Compound & Space group & Case & Theory & Average volume per atom [Å³/atom] & observed \\
\hline
L12 SnNi$_{3}$ & Pm-3m & -0.5% biaxial strain parallel to (001) & OFR2 & 12.4 & unstrained SnNi3 (Pm-3m): volume 13.03 Å³/atom (diffraction) \\
HgRb$_{2}$F$_{6}$ & Fm-3m & under uniaxial strain of -0.8% in the [001] direction & PET-OMat-S (machine-learned potential) & 19.8 & - \\
VMnGaC & P-3m1 & - & DFT-r2SCAN & 11.5 & - \\
In$_{7}$Ge$_{5}$ & Pmm2 & - & r2SCAN+SOC & 23.3 & - \\
rock-salt CdS & Fm-3m & - & AM05 & 19.8 & CdS (F-43m): volume 24.81 Å³/atom (diffraction) \\
MoRu4Co3 & Cmm2 & - & DFT-PBEsol & 12.4 & - \\
AlPt$_{8}$ & I4/mmm & - & PET-MAD-S 1.6 (machine-learned potential) & 15.1 & - \\
AgTiHf & I4mm & - & MS-PBEl & 18.7 & - \\